GGA-PBE run on L21 NbRu₂Al finished: cell volume per atom = 15 Å³/atom [measured: volume 14.43 Å³/atom (diffraction)]